DFT results

When LiInMo3O8 (space group #156) is calculated with r²SCAN+U, the bulk elastic modulus is 191 GPa.

When BaZnSb (space group #156) is calculated with r²SCAN+rVV10, the density ρ is 5.90 g/cm^3, the formation energy ΔEcp relative to the most competing phases is 128 meV per atom, the cohesive energy is 3.02 eV atom⁻¹ and the density of states at the Fermi level is 0.60 per eV per atom.

We ran DFT (r2SCAN) on KNaSO4 (space group P3m1) and found that its volume per atom is 13.7 Å3/atom. Measurements on KNaSO4 (P3m1) find a volume of 13.96 Å³/atom (diffraction).

We ran DFT (r2SCAN) on Zn3BeS4 (space group #6) and found that its ΔHf is -1.01 eV atom⁻¹.